DFT results

CsCuF<sub>4</sub> (P4/mmm) by r2SCAN+rVV10 => formation energy -2.25 eV per atom
Ca<sub>2</sub>MgP<sub>2</sub> (Pnma) by r2SCAN+rVV10 => formation energy -1.24 eV per atom
AlGaLi<sub>2</sub>O<sub>4</sub> (P2/m) by HSE06 hybrid DFT => formation energy -2.43 eV per atom
Bi<sub>3</sub>Cl<sub>2</sub>LiO<sub>4</sub> (Amm2) by r2SCAN+rVV10 => formation energy -1.60 eV per atom
infinite-layer FeO<sub>2</sub>Sr by r2SCAN meta-GGA => formation energy -2.24 eV per atom
WO<sub>3</sub> (tungsten trioxide) (C2/m) by r2SCAN+U => formation energy -2.17 eV per atom [experimental value: WO3 (P21/c): formation enthalpy -200 kcal/mol]
H<sub>4</sub>K<sub>2</sub>Mg (I4/mmm) by HSE06+D3 => formation energy -0.37 eV per atom
InKTe<sub>3</sub>Zn (Cc) by r2SCAN meta-GGA => formation energy -0.70 eV per atom
inverse spinel MgGa2O4 (Imma) by r2SCAN meta-GGA => formation energy -2.39 eV per atom
B<sub>3</sub>Na<sub>2</sub>O<sub>10</sub>Sm<sub>3</sub> (P1) by r2SCAN meta-GGA => formation energy -3.04 eV per atom
AgBiNa<sub>2</sub> (R3m) by r2SCAN meta-GGA => formation energy -0.31 eV per atom
Na3HO (R3c) by r2SCAN meta-GGA => formation energy -0.90 eV per atom
antiperovskite La3AlN (Pm-3m) by r2SCAN+rVV10 => formation energy -0.91 eV per atom
NbS<sub>6</sub>V (P-1) by r2SCAN+rVV10 => formation energy -0.85 eV per atom
CaGa<sub>2</sub>S<sub>4</sub> (calcium thiogallate) (Cccm) by r2SCAN meta-GGA => formation energy -1.30 eV per atom
Sb<sub>2</sub>SnTe<sub>4</sub> (R-3m) by r2SCAN+rVV10 => formation energy -0.18 eV per atom [experimental value: formation enthalpy -143.6 kJ/mol (powder, 298 K, EMF of concentration cells)]
LiS<sub>2</sub>Zr (R-3m) by r2SCAN+rVV10 => formation energy -1.77 eV per atom
BiCa (P4/mmm) by r2SCAN meta-GGA => formation energy -0.85 eV per atom
GaP<sub>2</sub>SrZn (R-3m) by r2SCAN meta-GGA => formation energy -0.80 eV per atom
BrCl<sub>2</sub>CsHg (P4/mbm), ISPIN = 1 by r2SCAN+rVV10 => formation energy -1.39 eV per atom
PPdS<sub>4</sub>Tl (P4<sub>2</sub>/mcm) by r2SCAN+rVV10 => formation energy -0.41 eV per atom
HgF<sub>2</sub> (mercuric fluoride) (P4<sub>2</sub>/mnm) by r2SCAN meta-GGA => formation energy -1.56 eV per atom [experimental value: HgF2 (Fm-3m): formation enthalpy -1.44 eV/atom (298 K)]
V2CrB6 (P6/mmm) by GGA-PBEsol => formation energy -0.66 eV per atom
GeLaNi (P2<sub>1</sub>3) by r2SCAN+rVV10 => formation energy -0.73 eV per atom
Pd3HgPbSe2 (R-3m) by r2SCAN meta-GGA => formation energy -0.39 eV per atom
ScHfTi2N4 (P4/mmm) by r2SCAN meta-GGA => formation energy -1.97 eV per atom
Pb(SCN)2 (#15) by r2SCAN+rVV10 => formation energy 0.04 eV per atom [experimental value: formation enthalpy 115.06 kJ/mol]
filled skutterudite CaOs4Sb12 (Im-3) by r2SCAN meta-GGA => formation energy -0.17 eV per atom
LiMgPt (F-43m) by GGA-PBE => formation energy -0.42 eV per atom
TlWO3 (Pm-3m) by GGA-PBEsol => formation energy -1.68 eV per atom
AsKO<sub>8</sub>P<sub>2</sub> (P-3) by r2SCAN meta-GGA => formation energy -2.05 eV per atom
YGa (Cmcm) by r2SCAN+rVV10 => formation energy -0.77 eV per atom [experimental value: formation enthalpy -140 kJ/mol, or -0.74 eV/atom (powder, high-temperature direct synthesis calorimetry)]